Q: What does GGA-PBEsol give for a film, in (110) orientation, of MnFe2PdNi2 (about 7 Å thick (on the ordered crystal's own axes), with Co for the outermost Mn)?
A: The average nearest-neighbor distance ⟨d_NN⟩ is 2.410 angstrom, the z_max − z_min of the atomic positions is 5.782 angstrom and the d_NN between a substituted site and the rest of the film is 2.411 angstrom.

Q: What does HISS give for PbSnSTe (Cm)?
A: The calculated bandgap energy is 0.8 eV.

Q: What does mBEEF give for v_{N}^0 (site 1 of 3) in BaFeN3 (P-1) (30-atom cell) (remark: doubtful)?
A: The density of states within about 0.4 eV of the Fermi energy is 0.274 states/eV per atom, the spin polarization near E_F is 17.19 %, the net μ_spin per cell is 4.914 Bohr magnetons and the largest local magnetic moment (spin contribution) is 1.917 Bohr magnetons.

Task: estimate the GGA-PBEsol result for BaB2PbO6 (R-3) (remark: doubtful).
Answer: calculated max. energy gap near E_F 2.741 eV

Task: estimate the r2SCAN meta-GGA result for a (100) film of TiFePt2 (about 8 Å thick ({110} on the underlying tetragonal axes), with Ni for the outermost Fe) (remark: doubtful).
Answer: density of states within about 0.2 eV of the Fermi energy 0.754 states/eV per atom, spin polarization near E_F -48.16 % and largest local magnetic moment (spin contribution) 2.902 Bohr magnetons

Q: What does vdW-DF2 give for S_{O} in Ba4In2O (P2_1/m) (1 in 4) (remark: doubtful: it includes the strain energy of another functional's geometry)?
A: The substitutional energy is 2.5 eV.

Task: estimate the AM05 result for Sc3UCo6Ge2 (P3m1).
Answer: density of states within about 0.4 eV of the Fermi energy 1.115 states/eV per atom and excess enthalpy over a mechanical mixture of P63/mmc U2Co3Ge and P63/mmc Sc2Co3Ge 31.37 meV per atom

Task: estimate the GGA-PBEsol result for v_{Sn}^0 in Ba3Au9Sn2 (C2/m) (28-atom cell).
Answer: density of states within about 0.4 eV of the Fermi energy 0.380 states/eV per atom

Q: What does HSE06 hybrid DFT give for CoNi3 (I4/mmm) (remark: doubtful: the run may have ended in a false, metastable or unconverged electronic or spin state)?
A: The total magnetic moment per atom is 1.1 μB/atom.
In the lab, CoNi3 (alloy, Fm-3m) shows a saturation moment per atom of 0.9625 μB (magnetic induction).

Task: estimate the HSE06 hybrid DFT result for K3NaCu4S4 (C2/m).
Answer: calculated bandgap energy 1.5 eV

Task: estimate the r2SCAN meta-GGA result for v_{Fe}^0 in Sc2FeAu (P4/mmm) (32-atom cell).
Answer: density of states within about 0.4 eV of the Fermi energy 0.520 states/eV per atom

Q: What does HSE06 hybrid DFT give for a neutral Si interstitial in BaSi2 (P4332) (24-atom cell)?
A: The calculated max. energy gap near E_F is 0.348 eV and the calculated gap between the highest occupied and lowest unoccupied levels is 0.348 eV.
When undoped BaSi2 (orthorhombic BaSi2 type, Pnma) is measured, the band gap is 1.3 eV (300 K, indirect).

Q: What does r2SCAN meta-GGA give for v_{Ca}^0 in CaAu7 (Fm-3m) (32-atom cell, Au-rich) (remark: doubtful)?
A: The formation enthalpy is 0.2 eV.

Task: estimate the GGA-PBEsol result for the (100) surface of Cs2NiBr5 (I4mm) (7.5 Å film).
Answer: ionization potential 5.8 eV

Q: What does SOGGA give for H_{i}^0 in Pd9Cu2Zn (P4/mmm) (48-atom cell, from the pure elements) (remark: doubtful: it includes the strain energy of another functional's geometry)?
A: The formation enthalpy is -0.4 eV.

Q: What does HSE06 hybrid DFT give for Pt substituting for Ir in IrAl3 (P63/mmc) (5.56% Pt)?
A: The density of states within about 0.4 eV of the Fermi energy is 0.180 states/eV per atom.

Q: What does r2SCAN meta-GGA give for a (10-10)-oriented HfPdAs surface (P-62m) (17.2 Å film)?
A: The average nearest-neighbor distance ⟨d_NN⟩ is 2.585 angstrom, the distance between the top and bottom atomic planes of the slab is 15.85 angstrom and the shortest interatomic distance is 2.461 angstrom.

Q: What does r2SCAN meta-GGA give for a (010)-oriented GeSi5 surface (P2_1/m) (7.7 Å film, hydrogen-capped)?
A: The E_vac − E_CBM is 3.4 eV.

Task: estimate the BEEF-vdW result for a neutral Br vacancy (2-fold site) in SnBr2 (Pnma) (24-atom cell).
Answer: net μ_spin per cell 0.999 Bohr magnetons and largest local magnetic moment (spin contribution) 0.173 Bohr magnetons

Task: estimate the HSE06 hybrid DFT result for a (010)-oriented HgSbTeI surface (Cm) (4.2 Å film).
Answer: E_vac − E_CBM 3.2 eV

Q: What does HSE12 give for Co3TlInO8 (Cm)?
A: The cell volume per atom is 11 Å^3/atom.

Q: What does r²SCAN+rVV10+SOC give for a (001)-oriented SrPb2F6 surface (Immm) (12.4 Å film)?
A: The E_vac − E_CBM is 2.3 eV.

Task: estimate the HSE06 hybrid DFT result for a (10-10)-oriented Y6AlTe2 surface (P-62m) (14.2 Å film) (remark: doubtful: it includes the strain energy of another functional's geometry).
Answer: γ_surf 0.7 J/m2

Q: What does HSE06 hybrid DFT give for the (110) surface of Zn2OSe (I-42d) (5.4 Å film)?
A: The average nearest-neighbor distance ⟨d_NN⟩ is 2.033 angstrom, the distance between the top and bottom atomic planes of the slab is 4.633 angstrom and the shortest interatomic distance is 1.881 angstrom.

Task: estimate the revTPSS result for v_{S}^0 (next to 1 Pb and 5 Sn) in PbSn4S5 (I4) (30-atom cell, from the pure elements) (remark: doubtful: it includes the strain energy of another functional's geometry).
Answer: formation enthalpy 2.0 eV

Q: What does HSE06 hybrid DFT give for a neutral As vacancy in Ga4NPAs2 (Amm2) (32-atom cell)?
A: The calculated gap between the highest occupied and lowest unoccupied levels is 0.000 eV.

Task: estimate the GGA-PBEsol result for a neutral N interstitial in RuPtO4 (P21/c) (24-atom cell, from the pure elements).
Answer: formation enthalpy 3.2 eV

Task: estimate the HSE12s result for the (110) surface of CaMgYZn (P4mm) (10.1 Å film).
Answer: work function 3.2 eV

Q: What does HSE06 hybrid DFT give for RbCO2 (Pbam)?
A: The unit cell dimension a is 6.338 angstrom, the cell length b is 11.38 angstrom and the cell length c is 3.670 angstrom.
As measured, it has a = 6.295, b = 11.288, c = 3.622 Å (diffraction, on the paper's own axes).

Q: What does HSE06+D3(BJ) give for W_{Ta}^0 (site 1 of 2) in Ta2NbWS8 (Pmm2) (24-atom cell)?
A: The density of states within about 0.4 eV of the Fermi energy is 0.357 states/eV per atom.

Q: What does GGA-PBEsol give for Cr_{Al} in 2H-aluminum nitride (1 in 36) (remark: doubtful)?
A: The calculated max. energy gap near E_F is 1.516 eV.
When undoped AlN (wurtzite, P63mc) is measured, the band gap is 6.2 eV (300 K, direct).

Q: What does DFT-LDA give for L12 TiIr3?
A: The density of states within about 0.2 eV of the Fermi energy is 0.695 states/eV per atom and the Fermi velocity averaged over the Fermi surface is 4.812 10⁵ m/s.